Computed values

compound	symmetry	case	method	remark	result	expt.
B$_2$MgS$_6$Sr$_2$	C2/m, monoclinic	-	PBEsol	-	formation energy -1.24 eV per atom	-
diamond cubic Si	Fd-3m	-	revPBE	-	volume 20.6 Å³ per atom	volume = 20.02 Å³/atom (diffraction)
Ge4CoSi11	Cm	far pair	SevenNet-l3i5 (machine-learned potential)	-	interaction energy of the pair (negative for attraction) 0.526 eV	-
(110)-oriented ordered Ba$_{0.5}$Sr$_{0.5}$O surface	P4/mmm, tetragonal	5.4 Å slab	PBE+rVV10L	-	ionization energy 2.90 eV	-
hcp Tc	P63/mmc	(10-10) surface, 11.8 Å film	r2SCAN+rVV10	-	work function 4.55 eV	Tc (P63/mmc): work function = 4.88 eV (polycrystal)
W	Im$\bar{3}$m, cubic	substitutional hafnium, substituted fraction x = 1/32	SCAN	-	density of states within about 0.4 eV of the Fermi level 0.391 states/eV per atom	-
CoNiSi4	R-3m	Al substituting for Si (10-fold site), 1 in 16	PBE	-	density of states within about 0.4 eV of the Fermi level 0.235 states/eV per atom	-
LiSrN (lithium strontium nitride)	P4$_2$/mmc, tetragonal	neutral nitrogen-site vacancy, calculated in a cell of 24 atoms	PBE	-	net spin moment of the cell 0.999 μB; largest spin moment on one atom 0.025 μB	-
(110)-oriented face-centered cubic Cs surface	-	16.1 Å slab	r²SCAN	doubtful: it includes the strain energy of another functional's geometry	surface energy 0.08 J/m²	-
AuAgI$_2$ (gold silver iodide)	R3m, rhombohedral	(11$\bar{2}$0) facet, 4.6 Å slab	PBEsol	-	mean distance to the nearest neighbour 2.674 Å; distance between the film's outermost nuclei 2.691 Å; shortest distance between two atoms 2.643 Å	-
GeHfSi$_3$Ti$_2$Zr	Pm, monoclinic	-	PET-OMAD-S (machine-learned potential)	-	bulk modulus 139 GPa	-
W-Nb compound WNb$_2$	P$\bar{3}$m1, trigonal	vanadium at the tungsten position, biaxially strained by +1% in the (0001) plane ({111} in cubic notation), substituted fraction 1/9	PBE	-	lattice constant a 4.647 Å; lattice constant c 2.776 Å; mean distance from the doped site to its 8 nearest neighbours 2.818 Å; change in volume per atom -0.284 %	-
SSeW	Imm2, orthorhombic	2D sheet, 1L	rev-vdW-DF2	-	electron affinity 3.70 eV	-
As$_2$In$_4$PSb	P3m1, trigonal	-	r²SCAN	-	lattice constant a 4.352 Å; lattice constant c 14.35 Å	-
Ge$_2$N$_6$SiZn$_3$	C2/m, monoclinic	neutral zinc-site vacancy (site 1 of 2), 36-atom supercell, elemental reference states	PET-OMat-S+D3(BJ) (machine-learned potential)	-	formation energy 1.92 eV	-
In-Sn compound In$_5$Sn	R32, rhombohedral	neutral tin-on-indium antisite (next to 10 In and 2 Sn), (0001) biaxial strain ε = +2%, 24-atom cell, Sn-rich limit	r²SCAN	doubtful: it includes the strain energy of another functional's geometry	formation energy 0.28 eV	-
C$_{2}$GaV	R3m	(11$\bar{2}$0) slab, 6.5 Å thick	PBEsol	-	calculated smallest direct gap 0.675 eV	-
Mo-Ru compound MoRu	P$\bar{6}$m2, hexagonal	-	r²SCAN	-	density of states within about 0.2 eV of the Fermi level 0.843 states/eV per atom; mean Fermi velocity 5.299 10⁵ m/s	-
AsLi$_4$P$_3$Zn$_4$	P$\bar{4}$3m, cubic	-	LDA	-	highest zone-centre vibration of the computed cell 415.6 cm⁻¹; energy of mixing from LiZnP and LiZnAs in the F-43m structure 3.575 meV/atom	-
matlockite (ClFPb)	-	neutral lead-site vacancy, 24-atom supercell, elemental reference states	LDA	doubtful: it includes the strain energy of another functional's geometry	formation energy 5.87 eV	-
Al4PSbAs2	I-4	neutral Sb-on-P antisite, 32-atom cell	MS2	-	calculated widest gap near the Fermi level 1.354 eV; calculated gap between filled and empty levels 1.354 eV	-
m-S$_3$Ta	-	selenium at the sulfur position (site 6 of 9), substituted fraction x = 1/36	MACE-MPA-0 (machine-learned potential)	doubtful: it includes the strain energy of another functional's geometry	substitution energy 0.33 eV	-
GeSeSn$_2$Te$_2$	P3m1, trigonal	-	r²SCAN	-	calculated band gap 0.50 eV	-
Mn-Fe-Pt-Ni compound MnFePtNi	R3m, rhombohedral	-	r²SCAN	not the ground state	magnetic moment 1.88 μB per atom	-